At the HSE06 level, In2Al2As2SbP (Pm) (+2% biaxial strain in the (100) plane, other dimensions held) shows a theoretical direct band gap of 0.867 eV.
According to HSE06@PBE, tetragonal SnCdNa2Te4 (No. 121) has a theoretical direct band gap of 1.049 eV.
At the HSE06@PBE level, Ga2SeS (P3m1) (+2% uniaxial strain along [1-100]) shows a theoretical direct band gap of 1.672 eV.
According to PBE, monoclinic Zn5MgO6 (No. 8) (under biaxial strain of +2.4% in the (001) plane, other dimensions fixed) has a theoretical direct band gap of 0.998 eV.
At the rev-vdW-DF2 level, orthorhombic VIn2PO8 (No. 38) ((001)-plane biaxial strain: +2.4%) shows a theoretical direct band gap of 2.453 eV.
According to WC, monoclinic ordered Ge0.5Sn0.5Cl2 (No. 12) has a theoretical direct band gap of 2.471 eV.
According to HSE06@PBE, a sheet of CdPb5O6 has a theoretical direct band gap of 3.282 eV.
At the HSE06@PBE level, cubic perovskite ZrBaO3 shows a theoretical direct band gap of 5.303 eV. In the lab, it shows a smallest direct gap of 4.89 eV (cubic perovskite, UV-visible transmittance).
At the r2SCAN level, CdCl2 (R-3m) (+3% shear strain between [1-100] and [0001]) shows a theoretical direct band gap of 4.139 eV. Measurements on unstrained CdCl2 (R-3m) find a band gap of 6.4 eV (single crystal, near-normal-incidence reflectance).
At the r2SCAN level, cubic CsSnCl3 (Pm-3m) shows a theoretical direct band gap of 0.846 eV. Experiment gives it a band gap of 2.83 eV (cubic perovskite, powder, 300 K, UV-visible diffuse reflectance).
At the GFN1-xTB (tight binding) level, zinc-blende GeC (F-43m) (+3.6% uniaxial strain along [111], other dimensions held) shows a theoretical direct band gap of 2.461 eV.
According to HSE06@PBE, InGaN2 (Pmc21) (+1.5% uniaxial strain along [010]) has a theoretical direct band gap of 1.514 eV. Measurements on In0.5Ga0.5N (alloy, wurtzite, P63mc) find a band gap of 1.75 eV (film, 295 K, optical absorption).
According to GLLB-SC, hexagonal CdS (No. 186) ((10-10)-plane biaxial strain: +1%) has a theoretical direct band gap of 2.177 eV. In experiments on unstrained CdS (zincblende, F-43m), the band gap is 2.53 eV (300 K, direct).
At the HSEsol level, a sheet of TlI shows a theoretical direct band gap of 3.234 eV.
According to r2SCAN, monoclinic ordered Ge0.25Si0.75O2 (No. 12) has a theoretical direct band gap of 4.536 eV.
According to HSE06@PBE, monoclinic GePb2O6 (No. 5) has a theoretical direct band gap of 1.362 eV.